* MgZnO<sub>2</sub> (space group No. 141), pressure: 2.5 GPa: rigid-ion Morse (force field) cell volume per atom 9.2 A^3/atom
* LaNi<sub>2</sub>P<sub>2</sub> (space group No. 139), (001) biaxial strain, ε = +1%: DFT-LDA cell volume per atom 14.8 A^3/atom; vs lab value: unstrained LaNi2P2 (I4/mmm): volume 15.47 Å³/atom (diffraction)
* Ba3AlO (space group Pm-3m), on the lattice of Ca3AlO: vdW-DF-C09 calculated VBM–CBM gap 0.00 eV
* Sc<sub>4</sub>ZrN<sub>4</sub> (space group No. 87): HSE calculated VBM–CBM gap 0.00 eV
* Hf<sub>2</sub>MnN (space group No. 63): HSE calculated VBM–CBM gap 0.00 eV
* V2MoO8 (space group Cmm2), +1% uniaxial strain along [100]: MACE-MPA-0 (machine-learned potential) E<sub>strained</sub> − E<sub>unstrained</sub> 0.814 meV per atom, uniaxial stress (+ tensile, − compressive) 1.868 GPa
* In2Ga3P4Sb (space group Cm): N12 cell volume per atom 23.4 A^3/atom
* SrO<sub>2</sub> (space group No. 71), ε_[100] = -2%, uniaxial: MACE-MPA-0+D3(BJ) (machine-learned potential) E<sub>strained</sub> − E<sub>unstrained</sub> 1.844 meV per atom, uniaxial stress (+ tensile, − compressive) -1.925 GPa
* AsGaO<sub>2</sub>S (space group No. 99): GGA-PBEsol min. optical phonon freq. at Γ (imag. as negative) -174.8 cm⁻¹, one-third of the trace of the high-frequency dielectric tensor 8.977, long-wavelength refractive index n<sub>∞</sub> averaged over polarisation directions 2.996, double refraction (n<sub>e</sub> − n<sub>o</sub>) -0.615
* PbS (space group No. 11), pressure: 1.5 GPa: M06-SX calculated VBM–CBM gap 1.23 eV; vs lab value: PbS (NaCl type, Fm-3m) at ambient pressure: band gap 0.42 eV (300 K, direct)
* Ba2RuTlO6 (space group Fm-3m): DFT-LDA (remark: not the ground state; doubtful: it includes the strain energy of another functional's geometry) formation energy -1.99 eV/atom
* Cs2AgRhCl6 (space group P-3m1): r2SCAN+D3(BJ)+SOC formation energy -1.49 eV/atom
* Ag<sub>2</sub>CuAsS<sub>4</sub> (space group No. 121): GGA-PBEsol min. optical phonon freq. at Γ (imag. as negative) 46.96 cm⁻¹
* Nb<sub>2</sub>V<sub>3</sub>Fe (space group No. 166), (0001) biaxial strain, ε = +3%: HSE min. optical phonon freq. at Γ (imag. as negative) 110.5 cm⁻¹
* cubic cesium silver indium chloride: r²SCAN unit-cell parameter a 10.52 Å, density ρ 4.005 g/cc, mean nearest-neighbour distance 2.793 Å; vs lab value: a = 10.469 Å (213 K, diffraction)
* Cd<sub>3</sub>MgS<sub>3</sub>Se (space group No. 160): GGA-PBEsol min. optical phonon freq. at Γ (imag. as negative) 48.73 cm⁻¹, one-third of the trace of the high-frequency dielectric tensor 5.917, mean κ<sub>lat</sub> (T = 300 K) 6.799 W/m-K, 300 K lattice thermal conductivity (LTC) transverse to the c axis 6.456 W/m-K, lattice thermal conductivity in the c direction at room temperature 7.485 W/m-K, direction-averaged lattice contribution to the thermal conductivity at room temperature with every element isotopically pure 6.964 W/m-K
* InGa<sub>3</sub>Al<sub>2</sub>N<sub>6</sub> (space group No. 115): B3LYP calculated minimum direct energy gap 3.124 eV
* TiSi (space group No. 63): rev-vdW-DF2 mean density of states in a window of roughly ±0.2 eV centred on E<sub>F</sub> 0.380 states/eV per atom, average electron speed at the Fermi level 3.254 10⁵ m/s
* Sc<sub>2</sub>ZrAuCu<sub>2</sub>Al<sub>3</sub> (space group No. 38): HSE cell volume per atom 17.4 A^3/atom
* InGa<sub>2</sub>Al<sub>3</sub>As<sub>6</sub> (space group No. 156), (0001) biaxial strain, ε = +1.5%: GGA-PBEsol min. optical phonon freq. at Γ (imag. as negative) 33.62 cm⁻¹
* Al2PAs (space group P21/m), on the lattice of Ga2PAs: evGW0@r2SCAN calculated VBM–CBM gap 0.87 eV
* ZrNbSi (space group Ima2): GGA-PBEsol cell volume per atom 17.3 A^3/atom
* Ca2Co4Si2GeSb (space group Amm2): GGA-PBEsol formation energy -0.55 eV/atom
* LaZrSi<sub>3</sub> (space group No. 194): v2-sregTM calculated VBM–CBM gap 0.00 eV
* Hf2ZrPbSe8 (space group P3m1): rVV10 min. optical phonon freq. at Γ (imag. as negative) 11.54 cm⁻¹
* Ti<sub>2</sub>Ta<sub>2</sub>SeS (space group No. 74): r2SCAN+D3(BJ) cell volume per atom 17.5 A^3/atom
* SrCaPdGa (space group No. 38): HISS calculated VBM–CBM gap 0.00 eV
* tetragonal Cu<sub>2</sub>CdGeSe<sub>4</sub>, (001) biaxial strain, ε = -1.2%: GGA-PBEsol cell volume per atom 22.4 A^3/atom
* Zr3Ru3Ir3AlIn2 (space group Imm2): r²SCAN cell volume per atom 16.4 A^3/atom
* NaTlAg2Te2 (space group P-3m1): PET-OMAD-S (machine-learned potential) min. optical phonon freq. at Γ (imag. as negative) -25.92 cm⁻¹
* CuHg2ScSe4 (space group I-4), on the lattice of CuHg2AlSe4: ωB97X calculated VBM–CBM gap 6.03 eV
* Mn<sub>3</sub>HgS<sub>2</sub>Se<sub>2</sub> (space group No. 160): SevenNet-0 (machine-learned potential) (remark: not the ground state) cell volume per atom 25.5 A^3/atom